Simulation summary

PET-OMat-S (machine-learned potential) predicts that V7Ru [I4/mmm] (-1.5% uniaxial strain along [001]) has an energy relative to the unstrained cell of 2.156 meV/atom and a uniaxial stress, positive in tension of -3.443 GPa.
PBEsol gives MnNi7 [P4/mmm] a density of states within about 0.4 eV of the Fermi level of 1.536 states/eV per atom, a spin polarisation near the Fermi level of -34.22 % and a largest spin moment on one atom of 3.178 μB.
HSE06 predicts that trigonal BeCd3Mg2Se6 [P3m1, #156] has an energy of formation of -0.9 eV/atom.
PET-OMat-S (machine-learned potential) gives tetragonal PtRu2Ti [P4/mmm, #123] an energy of formation of -0.5 eV/atom.
r2SCAN predicts that cubic Al2CuO4 [Fd-3m, #227] (+1% uniaxial strain parallel to [111]) has a net moment of 0.1 μB/atom.
HSE06 gives trigonal C5Si3TiW [P3m1, #156] a calculated band gap of 0.0 eV.
N12 predicts that hexagonal ordered Cs2Rb0.5K0.5Bi [P-62m, #189] (remark: doubtful: it includes the strain energy of another functional's geometry) has an energy relative to the P-6m2 order of -0.833 meV/atom.
r2SCAN predicts that monoclinic Br4Cs2I2Ti [C2/m, #12] (lattice parameters set to Rb2TiBr4I2 values) has a calculated band gap of 1.4 eV. In experiments on unstrained Br4Cs2I2Ti (alloy, Fm-3m), the optical gap is 1.13 eV (indirect optical onset).
LDA gives trigonal S2Se4SnTa2 [P3m1, #156] a density of states within about 0.2 eV of the Fermi level of 0.561 states/eV per atom.
SevenNet-0 (machine-learned potential) gives cubic Cs2F6Hf [Fm-3m, #225] (remark: without LO-TO splitting) a top optical phonon of 570 cm-1.
HSE06 predicts that rhombohedral Al2O6SnZn [R3, #146] (R3 site ordering, fraction of unlike pairs = 77%) has a calculated band gap of 4.8 eV.
r2SCAN predicts that cubic Co4NaO8Y [F-43m, #216] (-2% isotropic strain within the (001) plane) has a volume of 10 Å³/atom.
HSE06 predicts that monoclinic MgO8V3 [C2/m, #12] has a largest spin moment on one atom of 0.970 μB.
r2SCAN gives Ba5SrLa2In8 [I4/mmm] (-1% biaxial strain in the (100) plane) a density of states within about 0.4 eV of the Fermi level of 0.630 states/eV per atom, an energy relative to the unstrained cell of 1.780 meV/atom and a mean in-plane stress, positive in tension of -0.783 GPa.
TPSS gives orthorhombic ordered Sn0.5Ge0.5O2 [Cmmm, #65] (+2.4% isotropic strain within the (100) plane) a hole mass (harmonic mean over directions) of 1.478 m_e, an energy relative to the unstrained cell of 14.02 meV/atom and a mean in-plane stress, positive in tension of 10.58 GPa.
evGW0@r2SCAN gives orthorhombic GaInO4Sr [Imma, #74] (lattice parameters set to BaInGaO4 values) a calculated smallest direct gap of 3.226 eV.
r2SCAN predicts that epsilon-Co3N (-0.5% isotropic strain within the (11-20) plane) has a density of states within about 0.2 eV of the Fermi level of 0.927 states/eV per atom, a spin polarisation near the Fermi level of -67.27 % and a largest spin moment on one atom of 1.308 μB.
BEEF-vdW predicts that orthorhombic Ge3SeTe2 [Pmmn, #59] (-1.2% uniaxial strain parallel to [100]) has an energy relative to the unstrained cell of 0.888 meV/atom and a uniaxial stress, positive in tension of -0.807 GPa.
SevenNet-0 (machine-learned potential) predicts that Ba2Cu3O5 [Immm] has a shear modulus (Hill average) of 36.24 GPa, a Young's modulus (Hill average) of 97.23 GPa, a Poisson's ratio (Hill average) of 0.342, a longitudinal speed of sound in a polycrystal of 4.860 km/s, a transverse speed of sound in a polycrystal of 2.384 km/s and an elastic Debye temperature of 329.2 K.
BEEF-vdW gives orthorhombic FeNV3 [Cmcm, #63] a density of states within about 0.2 eV of the Fermi level of 1.039 states/eV per atom.
r2SCAN gives monoclinic HfLuN4Ti2 [P2/m, #10] a density of 9.622 g/cm³, a mean distance to the nearest neighbour of 2.184 Å, a lattice constant a of 5.412 Å, a lattice constant b of 3.137 Å, a lattice constant c of 5.447 Å and a β of the conventional cell of 109.5 °.
HSEsol gives B2 TiAu [Pm-3m] (at 2.5 GPa) a density of states within about 0.2 eV of the Fermi level of 0.503 states/eV per atom, a spin polarisation near the Fermi level of 15.60 % and a largest spin moment on one atom of 0.981 μB. In experiments on TiAu (orthorhombic Pmma) at ambient pressure, the ordered moment is 0.15 μB (for Ti, neutron diffraction).
PBEsol predicts that ZrSiO4 [Pmmm] has a mean electron mass of 0.62 m_e.
r2SCAN predicts that A15 Cr3Pt [Pm-3n] (+2.25% biaxial strain in the (111) plane, other dimensions held) has a mean distance to the nearest neighbour of 2.418 Å, a shortest distance from Pt to its first shell of neighbours of 2.623 Å and a longest distance from Pt to its first shell of neighbours of 2.631 Å.